DFT results

HSE06 run on KReO4 [I41/a] finished: calculated Eg^dir = 5.67 eV
HSE06 run on Sc2GeTe4 [No. 12] finished: calculated Eg^dir = 1.58 eV, calculated band gap including spin-orbit coupling = 1.23 eV
HSE06 run on MgInGaSe4 [No. 82] finished: calculated Eg^dir = 2.52 eV
HSE06 run on rock-salt BaTe [Fm-3m] finished: calculated Eg^dir = 2.75 eV
HSE06 run on MgBe2H6 [No. 72] finished: calculated Eg^dir = 6.16 eV
HSE06 run on Be2SeS [No. 160] finished: calculated Eg^dir = 4.76 eV
HSE06 run on Ba4Si3Br2 [No. 14] finished: calculated Eg^dir = 0.74 eV, calculated band gap including spin-orbit coupling = 0.69 eV
HSE06 run on CaGe4O9 [C2] finished: calculated Eg^dir = 5.17 eV
HSE06 run on beta-lithium phosphate [No. 31] finished: calculated Eg^dir = 8.13 eV; vs measured: Li3PO4 (γ, Pnma): band gap = 8.0 eV (single crystal)
HSE06 run on Ba5Cr5O14 [No. 164] finished: calculated Eg^dir = 1.98 eV, ρ_calc = 5.74 g/cc, energy relative to the most stable decomposition products = 7 meV atom⁻¹
HSE06 run on orthorhombic tin monosulfide [No. 62] finished: calculated Eg^dir = 1.48 eV, calculated band gap including spin-orbit coupling = 1.16 eV; vs measured: smallest direct gap = 1.33 eV (orthorhombic layered, single crystal, 300 K, spectroscopic ellipsometry), band gap = 1.08 eV (orthorhombic, single crystal, 300 K, indirect, optical absorption)
HSE06 run on AgCrO4 [P-1] finished: calculated Eg^dir = 1.90 eV, ρ_calc = 3.84 g/cc, energy relative to the most stable decomposition products = 166 meV atom⁻¹